ordered Zr$_{0.5}$Hf$_{0.5}$V$_2$ (F$\bar{4}$3m) was studied in r²SCAN, where its density equals 8.054 g/cm³, its mean distance to the nearest neighbour equals 2.733 Å, its lattice constant a equals 7.309 Å and its mean distance from the Hf site to its 16 nearest neighbours equals 3.064 Å.

KNa$_2$Au$_3$SbAs (R3m) was studied in GGA-PBEsol, where its volume equals 24.5 Å³ per atom.

diamond (carbon) ([001], [110] shear strain component = +3.38%) was studied in r²SCAN (remark: without LO-TO splitting), where its highest zone-center phonon frequency equals 1370 cm⁻¹. In the lab, unstrained C (diamond, Fd-3m) shows a highest zone-centre phonon of 1332 cm⁻¹ (single crystal, Raman).

Within PBE0, B$_2$NP (Pmn2$_1$) (pressurized to 9 GPa) is found to have a calculated band gap of 1.82 eV.

Within LDA (VWN), LaIBr2 (Cmc21) is found to have a calculated band gap of 2.43 eV.

Within MACE-MPA-0 (machine-learned potential), Mg$_4$GeSe$_5$ (I4/m) ((001) plane strained biaxially by +0.5%) is found to have an energy relative to the unstrained cell of 0.451 meV/atom and a mean in-plane stress, positive in tension of 0.667 GPa.

Within r²SCAN-L, Cu2ZnCdV2O8 (C2/m) is found to have a formation energy of -1.79 eV per atom.

Within r²SCAN, ordered Sc$_{0.5}$Al$_{0.5}$N (P3m1) (pressurized to 2.5 GPa) (remark: without LO-TO splitting) is found to have a highest zone-center phonon frequency of 699 cm⁻¹.

Within r²SCAN+SOC, ordered BeZnTe$_{0.5}$Se$_{1.5}$ (Pm) is found to have a volume of 21.2 Å³ per atom.

MgPbCdCuTe$_4$ (P2/m) was studied in MACE-MPA-0 (machine-learned potential) (remark: without LO-TO splitting), where its highest zone-center phonon frequency equals 261 cm⁻¹.

La2Co5NiCu4 (Cmmm) was studied in r²SCAN, where its density equals 8.206 g/cm³, its mean distance to the nearest neighbour equals 2.559 Å, its lattice constant a equals 5.018 Å, its lattice constant b equals 8.611 Å, its lattice constant c equals 8.292 Å and its mean distance from Ni to its 8 nearest neighbours equals 2.496 Å.

Within r²SCAN, Al2TaNbS8 (Immm) is found to have a formation energy of -1.05 eV per atom.

LaLiSTe (R-3m) (+1.5% biaxial strain in the (10-10) plane, other dimensions held) was studied in SevenNet-0 (machine-learned potential) (remark: without LO-TO splitting), where its highest zone-center phonon frequency equals 260 cm⁻¹.

Within DSH, GaAl$_2$N$_3$ (P$\bar{3}$m1) (pressurized to 8 GPa) is found to have a calculated smallest direct gap of 6.479 eV. As measured, GaAl2N3 (alloy, P63mc) has a band gap of 4.87 eV (film, optical transmittance and reflectance).

KLi$_2$F$_3$ (I4/mmm) was studied in r²SCAN+D3(BJ), where its volume equals 11.1 Å³ per atom.

Mg$_4$Cd$_2$TeSe$_5$ (P1) was studied in r²SCAN, where its hole mass (harmonic mean over directions) equals 0.498 m_e, its highest zone-centre vibration of the computed cell equals 295.4 cm⁻¹ and its energy of mixing from Mg2CdTe3 and Mg2CdSe3 in the Cc structure equals 10.64 meV/atom.

Rb3TlCl4 (I4/mmm) (-1.5% biaxial strain in the (100) plane) was studied in GGA-PBEsol, where its calculated band gap equals 3.62 eV.

MgAg2SnS4 (P-42m) was studied in GGA-PBEsol, where its volume equals 23.2 Å³ per atom.

Within HSE, NaLiCd$_3$O$_4$ (Cm) is found to have a density of 5.601 g/cm³, a mean distance to the nearest neighbour of 2.106 Å, a lattice constant a of 11.60 Å, a lattice constant b of 3.464 Å, a lattice constant c of 8.409 Å and a β of the conventional cell of 130.8 °.

Within PET-OMat-S (machine-learned potential), TaAgPtZn (I$\bar{4}$m2) (remark: without LO-TO splitting) is found to have a highest zone-center phonon frequency of 163 cm⁻¹.

YTiN (P4/nmm) was studied in r²SCAN, where its density of states within about 0.2 eV of the Fermi level equals 0.684 states/eV per atom.

Within LDA, ordered Hg$_{0.2}$Cd$_{0.8}$Se$_{0.2}$Te$_{0.8}$ (R3m) ((0001) plane strained biaxially by +0.75%) is found to have a volume of 32.7 Å³ per atom.

Within PET-OMat-S (machine-learned potential), anti-NiAs-type niobium nitride ((11$\bar{2}$0) plane strained biaxially by +0.5%) is found to have a lowest optical phonon at the zone centre (negative if imaginary) of 180.4 cm⁻¹.

ordered Mg$_{0.8}$Zn$_{0.2}$Se (I$\bar{4}$m2) was studied in r²SCAN, where its mean lattice thermal conductivity at 300 K equals 14.61 W/(m K), its lattice thermal conductivity across the c axis at 300 K equals 16.46 W/(m K) and its mean lattice thermal conductivity at 300 K with a single isotope of each element equals 15.63 W/(m K).

Ag$_2$CaPbBr$_6$ (R3) was studied in HSE, where its density equals 4.960 g/cm³, its mean distance to the nearest neighbour equals 2.861 Å, its lattice constant a equals 7.387 Å, its lattice constant c equals 20.03 Å and its mean distance from the Ag site to its 6 nearest neighbours equals 2.935 Å.

Within PET-MAD-S 1.6 (machine-learned potential), Nb$_3$In (Pm$\bar{3}$n) (pressurized to 6 GPa) is found to have a volume of 18.1 Å³ per atom. As measured, Nb3In (Pm-3n) at ambient pressure has a volume of 18.64 Å³/atom (diffraction).

Cs$_3$Ag$_2$Cl$_2$Br$_3$ (I4/mmm) was studied in LDA, where its hole mass (harmonic mean over directions) equals 1.251 m_e.

Within HSE, YCuSe2 (P2/m) is found to have a calculated smallest direct gap of 2.008 eV.

Within HSE, lanthanum indate (Imma) is found to have a volume of 14.1 Å³ per atom. Experiment gives LaInO3 (Pnma) a volume of 13.97 Å³/atom (295 K, diffraction).

MoSi (P4/nmm) was studied in LDA (remark: doubtful), where its mean Fermi velocity equals 4.214 10⁵ m/s.

Within PET-OMat-S (machine-learned potential), LiTlMoF$_6$ (P312) is found to have a lowest optical phonon at the zone centre (negative if imaginary) of 42.76 cm⁻¹.

RuGe$_2$ (Pnnm) (in the unit cell of PtGe$_2$) was studied in WC, where its calculated band gap equals 0.00 eV.